Computed values

Task: estimate the DFT (PBEsol) result for cadmium dolomite (CdMgC2O6).
Answer: volume 10 Å³/atom
Experiment gives it a volume of 10.30 Å³/atom (diffraction).

Task: estimate the PET-OMAD-S (machine-learned potential) result for Ge2SeTe (space group R-3m).
Answer: volume 24 Å³/atom

Task: estimate the DFT (PBE) result for periclase (magnesium oxide).
Answer: volume 10 Å³/atom
Experiment gives it a volume of 9.44 Å³/atom (diffraction).

Q: What does r2SCAN meta-GGA give for V4CN3 (space group Pm-3m)?
A: The volume is 9 Å³/atom.

Q: What does r²SCAN+rVV10 give for AcH2 (space group Fm-3m) (-0.75% uniaxial strain along [111])?
A: The volume is 17 Å³/atom.

Q: What does PET-OMat-S (machine-learned potential) give for CaCu5-type lanthanum pentanickel (space group P6/mmm) (under biaxial strain of -1.6% in the (0001) plane)?
A: The volume is 14 Å³/atom.
When unstrained LaNi5 (P6/mmm) is measured, the volume is 14.42 Å³/atom (diffraction).

Q: What does GFN1-xTB (tight binding) give for GeSi7 (space group P-43m)?
A: The volume is 22 Å³/atom.

Task: estimate the DFT (PBEsol) result for PbZn4Se5 (space group R3m).
Answer: volume 25 Å³/atom